Task: estimate the r²SCAN result for tetragonal Mg3ScHf8Ti4N16 (I4/mmm).
Answer: shear modulus 193 GPa and Young's modulus 461 GPa

Task: estimate the r²SCAN result for LiBaScS3 (Cmcm).
Answer: shear modulus 37 GPa and Young's modulus 92 GPa

Q: What does r²SCAN+rVV10 give for tetragonal ordered Mg0.25Hg0.25Zn0.5Te (I-42m)?
A: The shear modulus is 18 GPa and the Young's modulus is 47 GPa.

Q: What does r²SCAN give for monoclinic Li4Hg2Al2SiS9 (C2)?
A: The shear modulus is 20 GPa and the Young's modulus is 52 GPa.

Task: estimate the r²SCAN result for MnCo2Sn3 (Cmmm).
Answer: shear modulus 60 GPa and Young's modulus 149 GPa

Q: What does r²SCAN give for tetragonal Ag5BiF8 (I-4m2)?
A: The shear modulus is 9 GPa and the Young's modulus is 26 GPa.

Q: What does r²SCAN give for orthorhombic CuNbS3 (Pnma)?
A: The shear modulus is 26 GPa and the Young's modulus is 66 GPa.

Q: What does r²SCAN give for tetragonal LaReOsSi2 (I-4m2)?
A: The shear modulus is 59 GPa and the Young's modulus is 155 GPa.

Task: estimate the r²SCAN+rVV10 result for monoclinic CsGd2AlTa2O10 (P2_1/c).
Answer: shear modulus 62 GPa and Young's modulus 154 GPa

Task: estimate the r²SCAN result for K4Hf3Ti9N16 (P1).
Answer: shear modulus 108 GPa and Young's modulus 267 GPa

Q: What does r²SCAN give for cubic FeRuAl2 (Fm-3m)?
A: The shear modulus is 73 GPa and the Young's modulus is 192 GPa.

Q: What does r²SCAN give for CaSi2 (P63/mmc)?
A: The shear modulus is 18 GPa and the Young's modulus is 50 GPa.

Task: estimate the r²SCAN+rVV10 result for tetragonal Ca3SiO (I4_1/a).
Answer: shear modulus 24 GPa and Young's modulus 61 GPa

When FeSi (P213) is measured, the shear modulus is 116.5 GPa (ultrasonic interferometry with synchrotron X-rays) and the Young's modulus is 312 GPa (polycrystal, 273 K, flexural resonance).
Task: estimate the PBEsol result for cubic FeSi (iron monosilicide) (Pm-3m).
Answer: shear modulus 126 GPa and Young's modulus 326 GPa

Q: What does r²SCAN give for tetragonal LaAcCoAlO6 (P4_2/mmc)?
A: The shear modulus is 134 GPa and the Young's modulus is 331 GPa.

Q: What does r²SCAN+rVV10 give for trigonal InHf2AsTe2 (P-3m1)?
A: The shear modulus is 26 GPa and the Young's modulus is 67.2 GPa.

Task: estimate the r²SCAN result for L12 NbCo3 (Pm-3m).
Answer: shear modulus 82 GPa and Young's modulus 220 GPa

Task: estimate the r²SCAN result for tetragonal Th10Pt8Sn5 (I4/mcm).
Answer: shear modulus 37 GPa and Young's modulus 99 GPa

Task: estimate the r²SCAN result for Mg3RuGa2 (Immm).
Answer: shear modulus 40 GPa and Young's modulus 102 GPa

Q: What does r²SCAN+U give for monoclinic Cu2NiMn3O8 (Cm)?
A: The shear modulus is 54 GPa and the Young's modulus is 146 GPa.

Task: estimate the r²SCAN result for monoclinic NbAs2 (niobium diarsenide) (C2/m).
Answer: shear modulus 98 GPa and Young's modulus 236 GPa

Task: estimate the r²SCAN result for rhombohedral LaAl(BO3)2 (R-3).
Answer: shear modulus 62 GPa and Young's modulus 164 GPa

Task: estimate the r²SCAN result for mercury pyroantimonate pyrochlore.
Answer: shear modulus 81 GPa and Young's modulus 211 GPa

Q: What does r²SCAN give for monoclinic ThN2 (thorium dinitride) (C2/m)?
A: The shear modulus is 64 GPa and the Young's modulus is 167 GPa.